Computed values

IrMnLaP2 (space group F222) was studied in HSE06 hybrid DFT, where its theoretical band gap equals 0.00 eV.

SnPt7 (space group Fm-3m) was studied in PET-OMat-S (machine-learned potential), where its shear modulus (Hill average) equals 30.62 GPa, its Young's modulus (Hill average) equals 87.59 GPa, its elastic constant C11 equals 229.6 GPa, its elastic constant C12 equals 199.1 GPa, its elastic constant C44 equals 48.75 GPa and its Poisson's ratio (Hill average) equals 0.430.

Al4CuNi3 (space group Pmmm) was studied in AM05, where its density of states within about 0.2 eV of the Fermi level equals 0.334 states/eV per atom.

Within DFT-LDA, PtSnTiS6 (space group R3) (+2% biaxial strain in the (0001) plane, other dimensions held) (remark: doubtful: it relaxed to a cell whose proportions differ from the given one's by over 8%) is found to have an energy relative to the unstrained cell of 8.140 meV/atom and a mean in-plane stress, positive in tension of 3.042 GPa.

Within GGA-PBEsol, WMo2Ge2 (space group P4/mbm) is found to have a bulk modulus of 232 GPa.

Within rev-vdW-DF2, Ta2WS4Se2 (space group P-6m2) (-4.5% biaxial strain in the (0001) plane) is found to have a density of states within about 0.2 eV of the Fermi level of 0.551 states/eV per atom, an energy relative to the unstrained cell of 68.00 meV/atom and a mean in-plane stress, positive in tension of -12.95 GPa.

Within PET-OMat-S (machine-learned potential), Pd3PtGe2 (space group P-6m2) is found to have a bulk modulus of 157 GPa.

Ni3Si (space group Fm-3m) was studied in MACE-MPA-0 (machine-learned potential), where its volume equals 10.8 Å³ per atom.

Gd2S3-type Y2O3 (space group Pnma) was studied in CHGNet 0.3.0 (machine-learned potential), where its volume equals 13.1 Å³ per atom. In the lab, Y2O3 (Ia-3) shows a volume of 14.87 Å³/atom (diffraction).

AlAgGeS4 (space group P1) was studied in r2SCAN meta-GGA, where its volume equals 22.6 Å³ per atom.

Ag3PTe2S2 (space group Pc) was studied in PBE0, where its theoretical band gap equals 2.30 eV.

Within PET-OMat-S (machine-learned potential), AlPdSr2 (space group R3m) (remark: without LO-TO splitting) is found to have a top optical phonon of 269 cm⁻¹.